formula	space group	case	experiment	method	calculated smallest direct gap [eV]
SnGeSeTe	Pm, #6	two-dimensional crystal, 2 layers	-	HSE06@PBE	1.154
CdZnS2	R3m	(11-20) surface, 6.0 Å film	-	HSE03	2.833
2H β-GaSe	-	two-dimensional crystal, 1 layer	bulk GaSe (P63/mmc): smallest direct gap 1.97 eV (powder, diffuse reflectance)	r2SCAN+D3(BJ)	2.632
Ga3AlAs4	P3m1, #156	(11-20) facet, 6.0 Å film	Ga0.75Al0.25As (alloy, F-43m): band gap 1.81 eV (film, 300 K, direct, reflectivity)	HSE06+D3(BJ)	1.510